Experiment gives unstrained Li13Sn5 (P-3m1) a volume of 18.20 Å³/atom (diffraction).
Q: What does DFT-r2SCAN give for Li₁₃Sn₅ in P3̄m1 (ε_[11̄00] = -1.6%, uniaxial)?
A: The volume is 17.8 Å³ per atom.

When NbO2 (P42/mnm) is measured, the density is 5.9 g/cm³ (rutile type) and a = 4.846, c = 3.031 Å (rutile, high-temperature form).
Task: estimate the DFT-PBE result for rutile NbO₂.
Answer: density 5.779 g/cm³, mean distance to the nearest neighbour 2.028 Å, lattice constant a 4.961 Å, lattice constant c 2.916 Å and mean distance from the Nb site to its 6 nearest neighbours 2.061 Å

Measurements on MgF2 (sellaite, P42/mnm) find a density of 3.148 g/cm³.
Q: What does DFT-PBE give for MgF2 in Imma (started as Imma)?
A: The lattice constant a is 3.905 Å, the lattice constant b is 6.386 Å, the lattice constant c is 8.961 Å, the density is 1.852 g/cm³, the mean distance to the nearest neighbour is 1.923 Å and the shortest distance from Mg to another atom is 1.882 Å.

Task: estimate the BLYP result for NiCuAl3 in P3m1.
Answer: formation energy -0.49 eV per atom

Task: estimate the PET-OMat-S (machine-learned potential) result for N₇Nb₂Ti₅ in C2/m.
Answer: shear modulus (Hill average) 140.7 GPa and Young's modulus (Hill average) 360.5 GPa

Q: What does EAM (force field) give for FeNi₃ in Fm3̄m?
A: The energy relative to the Pm-3m structure is 168.9 meV/atom.

Task: estimate the PET-OMAD-S (machine-learned potential) result for NRe₃ in P6̄m2 (under biaxial strain of +3% in the (112̄0) plane).
Answer: volume 12.6 Å³ per atom

Task: estimate the DFT-PBE result for hexagonal BiNa₃ in P6₃/mmc (remark: doubtful).
Answer: elastic constant C44 7.20 GPa, Poisson's ratio (Hill average) 0.257, longitudinal speed of sound in a polycrystal 2.924 km/s, transverse speed of sound in a polycrystal 1.673 km/s and elastic Debye temperature 175.2 K